{"compound": "BiV3O6 (bismuth vanadium oxide)", "space_group": "Cc, monoclinic", "method": "r2SCAN+U+rVV10", "net spin moment [μ_B/atom]": 0.00}
{"compound": "Cd2SnAs2 (cadmium tin arsenide)", "space_group": "P-3m1, trigonal", "method": "r2SCAN+rVV10", "net spin moment [μ_B/atom]": 0.00}
{"compound": "CaBi2SiO6", "space_group": "P4_2/mcm, tetragonal", "method": "r²SCAN", "net spin moment [μ_B/atom]": 0.00}
{"compound": "ZrTi2Nb intermetallic", "space_group": "P2_1/m, monoclinic", "method": "r²SCAN", "net spin moment [μ_B/atom]": 0.00}
{"compound": "Y2Cu2MgS5 (yttrium copper magnesium sulfide)", "space_group": "P2_1/c, monoclinic", "method": "r²SCAN", "net spin moment [μ_B/atom]": 0.00}
{"compound": "NaFeSiBO6", "space_group": "P2_1, monoclinic", "method": "r²SCAN", "remark": "the magnetic order is undecided", "net spin moment [μ_B/atom]": 0.40}
{"compound": "ZnZrO3", "space_group": "R3m", "method": "r²SCAN", "net spin moment [μ_B/atom]": 0.00}
{"compound": "Cs3AgI2 (cesium silver iodide)", "space_group": "P-3m1, trigonal", "method": "r²SCAN", "net spin moment [μ_B/atom]": 0.00}
{"compound": "Y2GeAs2", "space_group": "P3m1, trigonal", "method": "r²SCAN", "net spin moment [μ_B/atom]": 0.00}
{"compound": "Eu3Cu2Se4 (europium copper selenide)", "space_group": "C2/m, monoclinic", "method": "r²SCAN", "remark": "the magnetic order is undecided", "net spin moment [μ_B/atom]": 2.33}
{"compound": "TaCo6Ni", "space_group": "P4/mmm", "method": "r²SCAN", "net spin moment [μ_B/atom]": 1.07}
{"compound": "Si3O4", "space_group": "P-1, triclinic", "method": "r²SCAN", "net spin moment [μ_B/atom]": 0.00}
{"compound": "Fe2NbSb (iron niobium antimonide)", "space_group": "Pmn2_1, orthorhombic", "method": "r2SCAN+rVV10", "remark": "the magnetic order is undecided", "net spin moment [μ_B/atom]": 0.00}
{"compound": "RuB2 (ruthenium boride)", "space_group": "Pmmn, orthorhombic", "method": "r²SCAN", "net spin moment [μ_B/atom]": 0.00}
{"compound": "AlNbMoO7 (aluminum niobium molybdenum oxide)", "space_group": "P2_1, monoclinic", "method": "r2SCAN+rVV10", "net spin moment [μ_B/atom]": 0.00}
{"compound": "NiMnTi2N4", "space_group": "P4/mmm", "method": "r²SCAN", "net spin moment [μ_B/atom]": 0.00}
{"compound": "Te2S3", "space_group": "I4/mmm, tetragonal", "method": "r2SCAN+rVV10", "net spin moment [μ_B/atom]": 0.00}
{"compound": "Lu2NiMnO6", "space_group": "P21/c", "experiment": "saturation moment per atom 0.52 μB (2.5 K, magnetometry)", "method": "r2SCAN+U", "net spin moment [μ_B/atom]": 0.50}
{"compound": "Al2RhSe5", "space_group": "Cmcm", "method": "r2SCAN+rVV10", "net spin moment [μ_B/atom]": 0.00}
{"compound": "SrHgTa2O7 (strontium mercury tantalum oxide)", "space_group": "Imma, orthorhombic", "method": "HSE06", "net spin moment [μ_B/atom]": 0.00}
{"compound": "Ca2NiAg intermetallic", "space_group": "Cmcm, orthorhombic", "method": "r²SCAN", "net spin moment [μ_B/atom]": 0.00}
{"compound": "CsClO4", "space_group": "I4_1/amd, tetragonal", "method": "r²SCAN", "net spin moment [μ_B/atom]": 0.00}
{"compound": "Ba4Ag2PbBi2Po2Te4", "space_group": "R-3m, rhombohedral", "method": "r2SCAN+rVV10", "net spin moment [μ_B/atom]": 0.00}
{"compound": "VPt2Al3", "space_group": "C2/m", "method": "r²SCAN", "remark": "the magnetic order is undecided", "net spin moment [μ_B/atom]": 0.45}